At the r²SCAN+rVV10 level, P4O6 (space group P21/m, #11) shows an enthalpy of formation of -1.63 eV/atom. When it is measured, the formation enthalpy is -1.7 eV/atom (bomb combustion calorimetry).
At the r2SCAN level, Ti4TaIr (space group C2/m, #12) shows an enthalpy of formation of -0.39 eV/atom.
According to r2SCAN, KCuSe (space group P63/mmc, #194) has an enthalpy of formation of -0.81 eV/atom.
According to r²SCAN+rVV10, Cu2GaTe3 (space group Cc, #9) has an enthalpy of formation of -0.24 eV/atom.
At the r2SCAN level, Hf6PtC4 (space group Cmcm) shows an enthalpy of formation of -1.06 eV/atom.
According to r²SCAN+rVV10, PN9S (space group P21/c) has an enthalpy of formation of 0.47 eV/atom.
At the r2SCAN level, MgCr2S4 (space group Fd-3m) shows an enthalpy of formation of -1.25 eV/atom.
At the r²SCAN+rVV10 level, Sc5Sb3 (space group P63/mcm, #193) shows an enthalpy of formation of -0.98 eV/atom. In the lab, Sc5Sb3 (Pnma) shows a formation enthalpy of -763.2 kJ/mol (powder, 298 K, high-temperature direct synthesis calorimetry).